Within r2SCAN meta-GGA, GaNi3Dy4 (Pmm2) is found to have a bulk modulus B0 of 79 GPa.

alpha-Bi2Mg3 (P-3m1) was studied in r2SCAN meta-GGA, where its bulk modulus B0 equals 41 GPa. Experiment gives it a bulk modulus of 38.4 GPa (resonant ultrasound spectroscopy).

Within r²SCAN+rVV10, Ag2AuBr6 (P-1) is found to have a bulk modulus B0 of 13 GPa.

Within r2SCAN meta-GGA, Ga3SiCN3 (Pm) is found to have a bulk modulus B0 of 205 GPa.

Within r²SCAN+rVV10, B1 BiY is found to have a bulk modulus B0 of 60 GPa.

Within r2SCAN meta-GGA, In6PdSr (P4/mmm) is found to have a bulk modulus B0 of 54 GPa.

Within r²SCAN+rVV10, Pt2HgS3 (P-3m1) is found to have a bulk modulus B0 of 79 GPa.

Ni2NaO4 (Pc) was studied in r2SCAN meta-GGA, where its bulk modulus B0 equals 93 GPa.

Within r2SCAN meta-GGA, LiNdO2 (P21/c) is found to have a bulk modulus B0 of 116 GPa.

MnTaOF5·4H2O (P21) was studied in r²SCAN+U+rVV10, where its bulk modulus B0 equals 20 GPa.

Within r²SCAN+U, Cs2WF7 (C2/c) is found to have a bulk modulus B0 of 16 GPa.

La4PtO8 (C2/m) was studied in r²SCAN+U+rVV10, where its bulk modulus B0 equals 100 GPa.

ordered PtSe0.25S0.75 (P-4m2) was studied in r2SCAN meta-GGA, where its bulk modulus B0 equals 137 GPa.

Within r²SCAN+U, CrNiAg2F7 weberite is found to have a bulk modulus B0 of 85 GPa.

Within r2SCAN meta-GGA, cuprostibite (Cu2Sb) is found to have a bulk modulus B0 of 102 GPa.

Within r2SCAN meta-GGA, MnSc15C8 (P3m1) is found to have a bulk modulus B0 of 79 GPa.